Task: estimate the SevenNet-l3i5 (machine-learned potential) result for orthorhombic Cd2Mg2S3Te (space group Pmmm).
Answer: formation energy from the elements -0.78 eV atom⁻¹

Task: estimate the LDA result for cubic Ga4As (space group P-43m).
Answer: formation energy from the elements 0.19 eV atom⁻¹

Task: estimate the PBEsol result for trigonal Cu2AuCl3 (space group P-3m1).
Answer: formation energy from the elements -0.14 eV atom⁻¹

Task: estimate the PBE result for SrSn3 (space group Pm-3m).
Answer: formation energy from the elements -0.37 eV atom⁻¹

Task: estimate the PBE+D3(BJ) result for trigonal ZrTe2O8 (space group P-3m1).
Answer: formation energy from the elements -1.43 eV atom⁻¹

Q: What does LDA give for tetragonal TiNbN2 (space group I41/amd)?
A: The formation energy from the elements is -1.77 eV atom⁻¹.

Q: What does r2SCAN give for monoclinic In5AlSb6 (space group Cm)?
A: The formation energy from the elements is -0.24 eV atom⁻¹.

Task: estimate the PBE result for ZrGeO4 (space group Cmmm) (remark: doubtful: it includes the strain energy of another functional's geometry).
Answer: formation energy from the elements -2.42 eV atom⁻¹

Q: What does PBE give for trigonal MgCdTe2 (space group P3m1)?
A: The formation energy from the elements is -0.67 eV atom⁻¹.

Q: What does AM05 give for YTaO4 (space group C2/m)?
A: The formation energy from the elements is -3.27 eV atom⁻¹.
Experimentally, YTaO4 (M' monoclinic, P2/c) has a formation enthalpy of -2067 kJ/mol (powder, 298 K, oxide melt solution calorimetry with literature oxide enthalpies).

Q: What does PBEsol give for tetragonal WPdGe (space group P4/nmm)?
A: The formation energy from the elements is -0.01 eV atom⁻¹.

Task: estimate the PBE result for rhombohedral Co8GeSi7 (space group R3).
Answer: formation energy from the elements -0.55 eV atom⁻¹

Task: estimate the r2SCAN+D3(BJ)-ATM result for tetragonal Ag3VO4 (space group I-42m) (remark: doubtful: it includes the strain energy of another functional's geometry).
Answer: formation energy from the elements -1.22 eV atom⁻¹

Q: What does PBEsol give for orthorhombic GeO2 (space group Ima2)?
A: The formation energy from the elements is -1.68 eV atom⁻¹.
In the lab, GeO2 (phase not stated) shows a formation enthalpy of -580 kJ/mol (298 K).

Q: What does MACE-MPA-0 (machine-learned potential) give for rhombohedral InCu3S3 (space group R-3)?
A: The formation energy from the elements is -0.25 eV atom⁻¹.

Task: estimate the PBE+U result for EuDyCuS3 (space group Pnma).
Answer: formation energy from the elements -1.94 eV atom⁻¹

Task: estimate the PBE+D3(BJ) result for monoclinic CuAlCl4 (space group P2/m).
Answer: formation energy from the elements -1.16 eV atom⁻¹

Q: What does PBEsol give for monoclinic Sc2BN3 (space group C2/m) (remark: doubtful: it includes the strain energy of another functional's geometry)?
A: The formation energy from the elements is -1.00 eV atom⁻¹.

Q: What does PBE give for orthorhombic Ge2NF (space group Pmn21) (remark: doubtful: it includes the strain energy of another functional's geometry)?
A: The formation energy from the elements is -0.60 eV atom⁻¹.

Task: estimate the PBEsol result for monoclinic SnGeTe2 (space group Pm).
Answer: formation energy from the elements -0.18 eV atom⁻¹

Q: What does PBEsol give for monoclinic K2SnCl6?
A: The formation energy from the elements is -1.54 eV atom⁻¹.
In experiments on K2SnCl6 (Fm-3m), the formation enthalpy is -1518 kJ/mol (single crystal, 298 K).

Task: estimate the LDA result for orthorhombic K2NiAs2 (space group Cmcm).
Answer: formation energy from the elements -0.44 eV atom⁻¹

Task: estimate the RPBE result for tetragonal YMnSi (space group P4/nmm).
Answer: formation energy from the elements -0.60 eV atom⁻¹

Task: estimate the MACE-MPA-0 (machine-learned potential) result for cubic K2NbBiO6 (space group Fm-3m).
Answer: formation energy from the elements -1.92 eV atom⁻¹